We ran PBEsol on NaZnP (space group P6_3mc) and found that its density is 3.008 g/cm³, its mean distance to the nearest neighbour is 2.490 Å, its lattice constant a is 4.004 Å, its lattice constant c is 9.492 Å and its mean distance from the Zn site to its 3 nearest neighbours is 2.317 Å.

We ran LDA on a 2D sheet of CrSbS3 (ε_biax = +1.2% in plane) and found that its calculated band gap is 0.0 eV.

We ran LDA on a 2D sheet of InTe and found that its lowest optical phonon at the zone centre (negative if imaginary) is 32.19 cm⁻¹.

We ran WC on Ga3AlN4 (space group Amm2) and found that its calculated smallest direct gap is 2.179 eV. Measurements on Ga3AlN4 (alloy, P63mc) find a band gap of 3.95 eV (film, 106 nm, 300 K, spectroscopic ellipsometry).